PBEsol gives MoAg (Cmmm, No. 65) (biaxially strained by +2.4% in the (010) plane) a volume of 15.9 Å³ per atom.
PET-OMat-S (machine-learned potential) predicts that Al₃BN₄ (P4̄3m, No. 215) (biaxially strained by +3.6% in the (001) plane) has a volume of 9.7 Å³ per atom.
PBE+U gives Na₂Cr₆O₁₃ (C2/m, No. 12) a volume of 12.0 Å³ per atom.
PBE predicts that CuPt-ordered In₀.₅Ga₀.₅As (biaxially strained by -1% in the (0001) plane) has a volume of 26.4 Å³ per atom.
r²SCAN+rVV10 predicts that InBN₂ (P6̄m2, No. 187) has a volume of 14.1 Å³ per atom.
MACE-MPA-0+D3(BJ) (machine-learned potential) predicts that ZnWO₄ (F4̄3m, No. 216) has a volume of 27.0 Å³ per atom. Experimentally, ZnWO4 (P2/c) has a volume of 11.07 Å³/atom (293 K, diffraction).
PET-OMat-S (machine-learned potential) predicts that YPb₃ (Pm3̄m, No. 221) has a volume of 29.4 Å³ per atom. Experiment gives it a volume of 28.05 Å³/atom (diffraction).
PBE gives Pr₃NiGa₁₀ (Pmmm, No. 47) a volume of 20.3 Å³ per atom.
PBEsol predicts that RuCuAl₄ (P2₁/m, No. 11) (under uniaxial strain of -1.5% in the [001] direction) has a volume of 15.9 Å³ per atom.
vdW-DF-C09 predicts that fluorite CdF₂ (Fm3̄m, No. 225) (under uniaxial strain of -1.5% in the [110] direction) has a volume of 13.2 Å³ per atom. In experiments on unstrained CdF2 (Fm-3m), the volume is 13.03 Å³/atom (diffraction).
r²SCAN+rVV10 gives Ti₃WSi₄ (Pmmm, No. 47) a volume of 14.3 Å³ per atom.
PET-OMat-S (machine-learned potential) gives Sr₂TiNbO₆ (P4/mmm, No. 123) (biaxially strained by +0.8% in the (110) plane) a volume of 13.2 Å³ per atom.
PBE predicts that PbCdS₂ (R3m, No. 160) has a volume of 30.6 Å³ per atom.
optB88-vdW gives Nb₄AlTe₈ (F4̄3m, No. 216) a volume of 27.8 Å³ per atom.
PBEsol predicts that CoPdSi₄ (P4/mmm, No. 123) has a volume of 14.1 Å³ per atom.
GFN1-xTB (tight binding) gives ordered Si₀.₅Ge₀.₂₅Sn₀.₂₅ (R3m, No. 160) (biaxially strained by -3% in the (101̄0) plane) a volume of 23.7 Å³ per atom.
PBE gives MgZrF6 (Fm-3m) (at 10 GPa) a volume of 14.7 Å³ per atom.
SevenNet-0 (machine-learned potential) gives TaNbAsP (Imm2, No. 44) a volume of 17.0 Å³ per atom.
PBEsol gives ordered Ge₀.₉Si₀.₁ (I4̄m2, No. 119) a volume of 22.5 Å³ per atom.
PBEsol predicts that Pt3Zn3As2 (Pmm2) has a volume of 15.3 Å³ per atom.
EAM (force field) gives NiCu₇ (C2/m, No. 12) a volume of 11.8 Å³ per atom.
r2SCAN gives CaO a volume of 13.9 Å³ per atom. Experiment gives CaO (Fm-3m) a volume of 13.92 Å³/atom (300 K, diffraction).
PBEsol gives WSe3 (P4/nmm) a volume of 33.4 Å³ per atom.
EAM (force field) predicts that TiMoCoAl (Pmmm, No. 47) (remark: doubtful: it relaxed to a cell whose proportions differ from the given one's by over 8%) has a volume of 15.6 Å³ per atom.
PET-OMat-S (machine-learned potential) gives ordered CdS₀.₄Se₀.₆ (I4̄m2, No. 119) a volume of 28.3 Å³ per atom.
PBE+D3 predicts that zinc-blende CdSe (F-43m) has a volume of 28.8 Å³ per atom. Experiment gives CdSe (P63mc) a volume of 28.05 Å³/atom (diffraction).
PET-OMat-S+D3(BJ) (machine-learned potential) gives ordered Mg₀.₅Zn₀.₅Se (P6₃mc, No. 186) a volume of 24.3 Å³ per atom.
PET-OMAD-S (machine-learned potential) predicts that ordered Sn₀.₅Si₀.₅O₂ (Pc, No. 7) has a volume of 17.2 Å³ per atom.
MACE-MPA-0 (machine-learned potential) predicts that MnS (P6₃/mmc, No. 194) (pressure: 10 GPa) (remark: doubtful: it relaxed to a cell whose proportions differ from the given one's by over 8%) has a volume of 12.6 Å³ per atom. In the lab, MnS (F-43m) at ambient pressure shows a volume of 21.95 Å³/atom (diffraction).
PBE+D3(BJ) gives Sb2OSe2 (P4/nmm) (-2% uniaxial strain along [100]) a volume of 21.8 Å³ per atom.
PBE gives Pt4GeSi (Pmmn) a volume of 15.7 Å³ per atom.
PBEsol gives RuNiCuAl₃ (P3m1, No. 156) a volume of 12.6 Å³ per atom.